Calculations on the (11-20) surface of CuPt-ordered InGaSb2 [R3m] (8.9 Å film) with PBEsol yield a computed direct gap Eg,dir of 1.028 eV. Experiment gives bulk Ga0.5In0.5Sb (alloy, F-43m) a band gap of 0.43 eV.
Calculations on a 2D slab of α-germanium(II) selenide [Pnma, #62] (2 layers) with SCAN yield a valence band maximum below the vacuum level of 4.69 eV. Experimentally, GeSe (orthorhombic layered, Pnma) has an ionisation energy of 5.48 eV (XPS).
Calculations on a neutral W-on-S antisite in a sheet of WSSe (36-atom cell, from the pure elements) with PBE (remark: doubtful: it includes the strain energy of another functional's geometry) yield a defect formation enthalpy ΔHf of 6.70 eV.
With PBE, we obtain for a neutral Ti-on-V antisite in Ti3V2Si3 [P63/mcm] (32-atom cell, from the pure elements) (remark: doubtful: it includes the strain energy of another functional's geometry) a defect formation enthalpy ΔHf of -0.01 eV.
Calculations on Sb substituting for Si (site 1 of 2) in LaSi2TaO8 [I-4m2] (25% Sb) with HSE06 (remark: doubtful) yield a net magnetic moment of the simulation cell (spin only) of 0.500 μB and a largest local magnetic moment (spin contribution) of 0.114 μB.
With r2SCAN, we obtain for the (0001) face of δ-Al3Ni2 [P-3m1, #164] (14.7 Å film) a density of states N(E) averaged over approximately EF ± 0.2 eV of 0.239 states/eV per atom.
With PBEsol, we obtain for the (110) face of beta-trilithium antimonide (18.5 Å film) an electron affinity χ of 3.06 eV. When Li3Sb (hexagonal, P63/mmc) is measured, the electron affinity is 2.9 eV (n-type photocathode).
Calculations on IrO4W [Cmmm, #65] with PBE yield a density of states N(E) averaged over approximately EF ± 0.2 eV of 0.270 states/eV per atom.
Calculations on a 2D slab of vanadium(IV) sulfide with r2SCAN yield a total magnetic moment per atom of 0.33 μB/atom.
Calculations on the (110) face of NaCl-type indium(II) telluride (8.7 Å film) with LDA (remark: doubtful) yield a density of states N(E) averaged over approximately EF ± 0.2 eV of 0.465 states/eV per atom.
Calculations on ordered Sc0.75In0.25N [Pm-3m, #221] with r2SCAN yield a B0 of 206 GPa.
Calculations on CsO7Pb2RbSn2 [P3, #143] with PBE (remark: doubtful: it includes the strain energy of another functional's geometry) yield a ΔEf of -1.29 eV atom⁻¹.
With r2SCAN, we obtain for BrI3Na4O12 [R3, #146] a computed band gap of 4.24 eV.
With PBE, we obtain for the (110) face of CHfNTi [P4/mmm, #123] (6.8 Å film) a surface energy γ of 1.34 J/m^2.
Calculations on HfNbCrN3 [P3m1] with MACE-MPA-0 (machine-learned potential) yield an average volume per atom of 10.2 A^3/atom.
With MACE-MPA-0+D3(BJ) (machine-learned potential), we obtain for Cl substituting for S in Mo2SSe3 [P3m1] (1 in 4) an energy of substitution of 0.41 eV.
Calculations on the (110) face of body-centered cubic gold (4.6 Å film) with optB88-vdW yield a surface energy γ of 1.30 J/m^2. Experiment gives Au (Fm-3m) a mean surface energy of 1.41 J/m² (near melting point).
Calculations on the (10-10) face of N3NbTa2 [P-62m, #189] (18.0 Å film) with optB88-vdW (remark: doubtful: it includes the strain energy of another functional's geometry) yield a surface energy γ of 3.52 J/m^2.
With PBE, we obtain for Zr3TiN4 [R-3m] a density of states N(E) averaged over approximately EF ± 0.4 eV of 0.358 states/eV per atom.
Calculations on the (11-20) surface of MnNiSeTe [P3m1] (5.8 Å film) with PBE yield a largest local magnetic moment (spin contribution) of 3.381 μB.
With r²SCAN+D3(BJ)-ATM, we obtain for Hg2ZnTeS2 [Imm2] a ΔEf of -0.42 eV atom⁻¹.
Calculations on Ga5InTe6 [Cm, #8] with PBE+D3(BJ) yield an average volume per atom of 30.7 A^3/atom.
Calculations on the (010) face of CdMgO4Zn2 [Amm2, #38] (3.9 Å film) with r2SCAN yield a surface energy γ of 2.84 J/m^2.
With PBE, we obtain for CrGe3La [P63/mmc, #194] a density of states N(E) averaged over approximately EF ± 0.4 eV of 0.359 states/eV per atom, a spin polarisation in the vicinity of the Fermi level of -19.92 % and a largest local magnetic moment (spin contribution) of 1.483 μB. In experiments on it, the ordered moment is 1.22 μB (for Cr, by neutron diffraction).